Simulation summary

We ran DFT (r2SCAN) on tetragonal C$_{2}$HfTa in No. 123 (under an applied pressure of 15 GPa) and found that its density of states N(E) averaged over approximately E$_{F}$ ± 0.2 eV is 0.242 states/eV per atom.
We ran MACE-MPA-0 (machine-learned potential) on PdCoSi4 in R-3m and found that its average volume per atom is 14.5 A^3/atom.
When rhombohedral HgMgSe$_{2}$ in No. 160 (ε$_{biax}$ = -0.8% in the (0001) plane) is calculated with DFT (PBE), the calculated energy band gap is 0.21 eV.
We ran rev-vdW-DF2 on CdSnS2 in P4mm and found that its average volume per atom is 24.5 A^3/atom.
When BaHfPBi in R3m is calculated with DFT (PBE), the average volume per atom is 29.0 A^3/atom.
When anatase (titanium dioxide) (ε$_{biax}$ = +1% in the (001) plane) is calculated with DFT (PBEsol), the lattice parameter along the a axis is 3.807 angstrom, the lattice parameter c is 9.412 angstrom, the volumetric mass density is 3.888 g/cc, the mean NN distance is 1.942 angstrom, the shortest center-to-vertex distance in the O coordination polyhedron is 1.942 angstrom and the longest O bond length in the first coordination shell is 1.971 angstrom. As measured, unstrained TiO2 (anatase, I41/amd) has a = 3.78, c = 9.51 Å (300 K) and a density of 3.9 g/cm³.
We ran DFT (PBE) on sperrylite (platinum diarsenide) and found that its B$_{0}$ is 136 GPa. In the lab, PtAs2 (Pa-3) shows a bulk modulus of 224 GPa (cubic pyrite, powder, synchrotron X-ray diffraction in diamond anvil cell).
We ran MACE-MPA-0 (machine-learned potential) on rhombohedral GaN$_{2}$Sc in No. 166 (at the lattice parameters of InGaN$_{2}$) and found that its Hill shear modulus is 46.16 GPa, its polycrystalline Young's modulus (Hill) is 124.3 GPa, its c$_{11}$ is 305.8 GPa, its c$_{12}$ is 106.9 GPa, its c$_{13}$ is 29.53 GPa and its c$_{33}$ is 279.6 GPa.
When trigonal As$_{2}$B$_{3}$GaN$_{2}$ in No. 156 is calculated with r2SCAN+rVV10, the lattice parameter along the a axis is 3.130 angstrom, the lattice parameter c is 12.64 angstrom, the volumetric mass density is 4.338 g/cc and the mean NN distance is 1.862 angstrom.
When MgCdZnO3 in Cm (+1.5% biaxial strain in the (001) plane) is calculated with DFT (PBE), the average volume per atom is 13.9 A^3/atom.
We ran PW91 on trigonal AlBGa$_{4}$N$_{6}$ in No. 156 and found that its calculated E$_{g}$ (direct) is 2.549 eV.
We ran DFT (r2SCAN) on PdSe in F-43m and found that its calculated energy band gap is 0.00 eV. Experimentally, PdSe (B34, P42/m) has a band gap of 0.2 eV (polycrystal, thermal gap, n-type).
We ran MACE-MPA-0 (machine-learned potential) on GdNbO4 in Cmmm and found that its formation enthalpy is -3.09 eV per atom.
We ran LAK on orthorhombic MoPt$_{2}$Si$_{3}$ in No. 26 (+3% [100] uniaxial strain) and found that its density of states N(E) averaged over approximately E$_{F}$ ± 0.4 eV is 0.184 states/eV per atom.
When rhombohedral AlInN$_{2}$ in No. 160 is calculated with DFT (PBE), the volumetric mass density is 5.322 g/cc, the mean NN distance is 1.965 angstrom, the lattice parameter along the a axis is 3.330 angstrom, the lattice parameter c is 16.55 angstrom and the first-shell ⟨d⟩ at the Al site is 1.870 angstrom.
We ran MACE-MPA-0 (machine-learned potential) on rhombohedral Mg$_{5}$S$_{4}$Se in No. 160 and found that its c$_{44}$ is 15.70 GPa.
We ran DFT (LDA) on trigonal N$_{3}$NbZr$_{2}$ in No. 164 (ε$_{biax}$ = +2% in the (0001) plane) and found that its density of states N(E) averaged over approximately E$_{F}$ ± 0.2 eV is 0.373 states/eV per atom.
When monoclinic CaLa$_{2}$O$_{6}$Zr in No. 14 is calculated with HSE06@PBE, the calculated energy band gap is 5.20 eV.
When tetragonal CsNb$_{2}$O$_{7}$Tl in No. 123 (under an applied pressure of 8 GPa) is calculated with PET-OMAD-S (machine-learned potential), the average volume per atom is 14.1 A^3/atom.
We ran PET-MAD-S 1.6+D3(BJ) (machine-learned potential) on Hg2STe in P3m1 and found that its lowest zone-center optical phonon frequency (negative if imaginary) is 21.15 cm^-1.
We ran hybrid DFT (HSE06) on trigonal lanthanum lutetium oxide in No. 156 (ε$_{biax}$ = +1.6% in the (0001) plane) and found that its calculated E$_{g}$ (direct) is 6.036 eV. As measured, unstrained LaLuO3 (perovskite, Pnma) has an optical gap of 5.6 eV.
When rhombohedral Hf$_{3}$N$_{5}$Ti$_{2}$ in No. 166 is calculated with DFT (PBE), the formation enthalpy is -1.72 eV per atom.
When monoclinic Ge$_{3}$Ni$_{4}$Si in No. 8 (-2.4% uniaxial deformation along [100], cell otherwise fixed) is calculated with DFT (r2SCAN), the density of states N(E) averaged over approximately E$_{F}$ ± 0.2 eV is 0.341 states/eV per atom.
We ran optB88-vdW on tetragonal CaO$_{9}$Pb$_{2}$Zr$_{3}$ in No. 99 and found that its m$_{e}$* is 0.46 m_e.